Computed values

crystal	symmetry	case	method	result	lab value
dolomite-type BaB2TiO6	-	Sb_Ti, 1/4 substitution	SCAN	theoretical widest gap near the Fermi level 2.251 eV; theoretical gap between filled and empty levels 0.370 eV	-
ordered Si0.5Ge0.5	No. 156	Co_Si (site 1 of 3), 1/12 substitution	PBE	lattice constant a 3.969 Å; lattice constant c 9.595 Å; mean distance from the doped site to its 4 nearest neighbours 2.291 Å; change in volume per atom -1.229 %	-
ordered GaP0.5As0.5	No. 156	(11-20) facet, 5.9 Å thick film	PBE	mean distance to the nearest neighbour 2.385 Å; distance between the film's outermost nuclei 4.518 Å; shortest distance between two atoms 2.330 Å	-
Y3Sc4GaN8	No. 47	Vac_N (q = 0) (next to 2 Sc and 4 Y), 32 atoms/cell	PBEsol	mean outward shift of the defect site's first shell of neighbours 0.060 Å; largest shift of a host atom 0.159 Å	-
HfTiGe2Si2	F222	(110) surface, 4.3 Å film	r²SCAN+rVV10	density of states within about 0.2 eV of the Fermi level 0.455 states/eV per atom	-
wurtzite GeC	-	(10-10) facet, hydrogen-terminated film, 16.9 Å thick	PBE	electron affinity 1.85 eV	-
ordered Hf0.25Zr0.75C	No. 221	-	SevenNet-0 (machine-learned potential)	volume 13.0 Å³ per atom	-
zinc-blende GaP	F-43m	(110) surface, 9.6 Å film	PBEsol	electron affinity 4.46 eV	electron affinity = 3.45 eV (single crystal, (110) face, cleaved surface, approximate preliminary value, photoemission)
CaCo2As2	I4/mmm	-	PBEsol	density of states within about 0.2 eV of the Fermi level 0.566 states/eV per atom; spin polarisation near the Fermi level 22.47 %; largest spin moment on one atom 0.596 μB	ordered moment = 0.37 μB (for Co, 10 K, saturation magnetisation)
Co2NiRuSi8	No. 123	-	PET-OMat-S (machine-learned potential)	bulk modulus 162 GPa	-
ordered Si2.5Ge0.5C2	No. 119	P_C (site 1 of 2), x_P = 12.5%	r²SCAN	density of states within about 0.4 eV of the Fermi level 0.140 states/eV per atom	-
Pd2In3	No. 164	-	optB86b-vdW	density of states within about 0.2 eV of the Fermi level 0.326 states/eV per atom	-
CuPt-ordered In0.5Al0.5P	-	Sn_In, 1/7 substitution	LDA	substitution energy 1.14 eV	-
NiAl	R-3m	(10-10) surface, 7.1 Å film	r²SCAN+rVV10	work function 4.45 eV	NiAl (CsCl structure (B2), Pm-3m): work function = 4.81 eV ((110) face, photoemission low-energy cutoff)
In2GaAl2As5	Cm	Sn substituting for In (site 2 of 2), 1 in 6	PBEsol	lattice constant a 7.174 Å; lattice constant b 4.136 Å; lattice constant c 17.07 Å; mean distance from the doped site to its 4 nearest neighbours 2.632 Å; change in volume per atom 0.965 %	-
PtPdGeSi	No. 26	-	LDA	theoretical band gap 0.00 eV	-